Simulation summary

LaAg [Pnma] by DFT-r2SCAN → root-mean-square Fermi velocity 3.21 10⁵ m/s, plasma frequency along a 2.56 eV, plasma frequency along b 2.13 eV, plasma frequency along c 2.34 eV
CuIn5S8 [F-43m] by DFT-r2SCAN → density 4.81 g/cm³, energy above competing phases -7 meV/atom, cohesive energy 3.56 eV/atom [observed: Cu0.5In2.5S4 (alloy, spinel, Fd-3m): density 4.85 g/cm³ (X-ray density)]
ThWSi2 [Pnma], (010) surface by DFT (LDA) → surface energy 1.80 J/m²
CaY2BeO5 [Pna21] by PBEsol ΔSCF, scaled to measurement → estimated energy of Ce³⁺'s lowest 4f-5d absorption 2.89 eV